α-quartz SiO$_2$, +1.5% (0001) biaxial strain; DFT (PBE); volume: 14 Å³/atom; vs experiment: unstrained SiO2 (P3121): volume = 12.62 Å³/atom (diffraction)
GaAlN2 in P3m1; DFT (PBE); volume: 11 Å³/atom
rock-salt CdO, at p = 6 GPa; DFT (PBEsol); volume: 12 Å³/atom; vs experiment: CdO (Fm-3m) at ambient pressure: volume = 12.94 Å³/atom (diffraction)
Sn$_2$GeSi in P$\bar{4}$m2, at p = 1.5 GPa; GFN1-xTB (tight binding); volume: 27 Å³/atom
SnSiO$_4$ in Pmmm, at p = 5 GPa; PET-OMAD-S (machine-learned potential); volume: 10 Å³/atom
MoTa$_3$Co$_8$ in P3m1; DFT-LDA; volume: 12 Å³/atom
FeRu in P4/mmm, -1% axial strain in the [100] direction; DFT (PBE) (remark: doubtful); volume: 12 Å³/atom
barium strontium hafnium oxide BaSrHf2O6 in P4/mmm, ordered P4/mmm structure with 67% unlike-atom pairs; PET-OMAD-S+D3(BJ) (machine-learned potential); volume: 14 Å³/atom
NbW$_3$Se$_8$ in Pm; r2SCAN+D3(BJ); volume: 21 Å³/atom
Sr$_2$HfSnO$_6$ in I4/m; SevenNet-0 (machine-learned potential); volume: 14 Å³/atom
PdTeSe in P21/c, +1.6% uniaxial strain along [001]; DFT (PBE); volume: 23 Å³/atom
Sc2GaAlO6 in R3; DFT-LDA; volume: 10 Å³/atom
Ge2VAsS5 in P3m1; rVV10; volume: 20 Å³/atom
Cu$_2$InScO$_4$ in P$\bar{3}$m1; DFT (PBEsol); volume: 13 Å³/atom
InAl$_5$Sb$_6$ in P31m; PBEsol+D3; volume: 30 Å³/atom
W$_3$MoO$_{12}$ in P4; PET-OMAD-S (machine-learned potential); volume: 14 Å³/atom
Ti$_5$Se$_4$ in I4/m, -1.5% (001) biaxial strain; PET-MAD-S 1.6 (machine-learned potential); volume: 18 Å³/atom
InSb in P4/mmm; r2SCAN meta-GGA; volume: 29 Å³/atom; vs experiment: InSb (F-43m): volume = 34.12 Å³/atom (diffraction)
Hf$_3$SnO$_8$ in P$\bar{4}$3m; SevenNet-l3i5 (machine-learned potential); volume: 11 Å³/atom
MgZnSe$_2$ in P$\bar{4}$m2, -0.5% (100) biaxial strain; PET-MAD-S 1.6 (machine-learned potential); volume: 24 Å³/atom
FeNiB$_2$ in P2$_1$/c; DFT (PBEsol); volume: 8 Å³/atom
Sr$_2$AlMnO$_5$F in Pmmm; MACE-MPA-0 (machine-learned potential) (remark: not the ground state); volume: 12 Å³/atom
LaBiTe$_3$ in Cmcm; DFT-LDA; volume: 33 Å³/atom
Mg$_6$CdZnO$_8$ in P2/m, +0.5% (010) biaxial strain; DFT (PBEsol); volume: 10 Å³/atom
Ga$_2$SbAs in P3m1, +2% (0001) biaxial strain; DFT (PBE); volume: 28 Å³/atom
HfTi$_3$O$_8$ in C2/m; MACE-MPA-0+D3(BJ) (machine-learned potential); volume: 11 Å³/atom
SnSi15 in Amm2; PET-OMAD-S (machine-learned potential); volume: 21 Å³/atom
Pb$_4$SnSe$_5$ in R$\bar{3}$m, +0.5% (0001) biaxial strain; PET-OMAD-S (machine-learned potential); volume: 28 Å³/atom
Co$_4$GeSi in P$\bar{6}$m2, at p = 2.5 GPa; AM05; volume: 11 Å³/atom
TiSi$_2$O$_6$ in C2; DFT (PBE); volume: 15 Å³/atom
InAuSb$_2$ in P3m1; DFT (PBEsol); volume: 31 Å³/atom
rock-salt PbTe; r2SCAN meta-GGA; volume: 35 Å³/atom; vs experiment: volume = 33.36 Å³/atom (120 K, diffraction)